DFT results

CdZnZrLa in I4/mmm by r2SCAN+SOC → heat of formation -0.21 eV/atom
WCaBa₂O₆ in I4/m by r2SCAN (remark: without LO-TO splitting) → top zone-centre optical mode 830 cm^-1 [measured: highest zone-centre phonon = 834 cm⁻¹ (powder, Raman)]
Y2AgF8 in C2/m by r2SCAN (remark: without LO-TO splitting) → top zone-centre optical mode 491 cm^-1
CdTlFBr₂ in P2₁/m, biaxial ε∥ = -1%, (001) plane by rVV10 → V/N 27.0 Å³/atom
AlGa₂NAs₂ in I-4m2, pressurized to 2.5 GPa by PBEsol → V/N 17.9 Å³/atom
AlGa₂As₃ in I-4m2 by r2SCAN (remark: doubtful: two programs disagree under PBEsol) → c-axis component of the lattice thermal conductivity tensor at 300 K 29.89 W/(m·K)
ordered Mg₀.₇₅Hg₀.₂₅O in Cmmm by SCAN0 → calculated E_gap 3.11 eV
Ti₃MoC₄ in I4/mmm by LDA → heat of formation -0.76 eV/atom
MgSrS₂O₈ in R-3, biaxial ε∥ = +1.5%, (0001) plane by HSE06 → calculated min. direct gap 8.043 eV, energy relative to the unstrained structure 2.028 meV/atom, mean in-plane stress σ∥ (positive = tensile) 1.768 GPa
NiCoTe₂O₂ in P4mm, biaxial ε∥ = +2.4%, (001) plane by PBEsol → a-axis length 3.784 Å, cell parameter along the c axis 7.371 Å, calculated density 6.371 g/cm^3, nearest-neighbor distance averaged over all atoms 2.113 Å, minimum first-shell coordination distance d_min of Ni 1.941 Å, first-shell Ni bond distance (max.) 1.941 Å
ordered Sc₁.₅Ga₀.₅YN₃ in P3m1, in the Sc₃In₂GaN₆ lattice by HSE06 → calculated E_gap 3.01 eV
ordered ZrSSe₀.₅Te₀.₅ in P3m1 by rev-vdW-DF2 → K0 35 GPa
HgPb₄S₃Se₂ in I4mm by HSEsol → calculated E_gap 0.00 eV
Zn₂Cd₃MgSe₆ in P1 by r2SCAN+rVV10 → heat of formation -0.87 eV/atom
MoVP₂ in Pmc2₁ by HSE06 → DOS within ~0.2 eV of EF 0.461 states/eV per atom
PbSiO3 in Pm-3m, -4.5% biaxial strain in the (001) plane, other dimensions held by r2SCAN → energy relative to the unstrained structure 74.93 meV/atom, mean in-plane stress σ∥ (positive = tensile) -29.56 GPa
ordered PbS₀.₅Se₀.₂₅Te₀.₂₅ in I-4m2, pressurized to 1 GPa by HISS → calculated min. direct gap 0.515 eV
Ba₃SeO₆ in R-3 by PBEsol → K0 106 GPa
AlLa in P6₃/mmc by HSE06 → V/N 27.1 Å³/atom
SrMgAu2Ga2 in P-3m1 by optPBE-vdW → DOS within ~0.2 eV of EF 0.379 states/eV per atom
SnInCu₂Pd₂ in I4mm, biaxial ε∥ = -0.8%, (110) plane by PET-OMAD-S (machine-learned potential) → min. optical phonon freq. at Γ (imag. as negative) 55.54 cm^-1
V₂MgBr₆ in C2/m by rVV10 (remark: not the ground state) → shear modulus (VRH average) 13.07 GPa, VRH-averaged elastic modulus E 33.43 GPa, max. atomic spin moment ms 2.669 Bohr magnetons, VRH Poisson's ratio 0.278
Rb2ClBr in P4/mmm, on the lattice of Cs2ClBr by r2SCANh → calculated min. direct gap 5.380 eV
tetragonal SnO, -3% axial strain along [110] at fixed cross-section by r2SCAN+D3(BJ) → nearest-neighbor distance averaged over all atoms 2.202 Å, minimum first-shell coordination distance d_min of O 2.202 Å, first-shell O bond distance (max.) 2.202 Å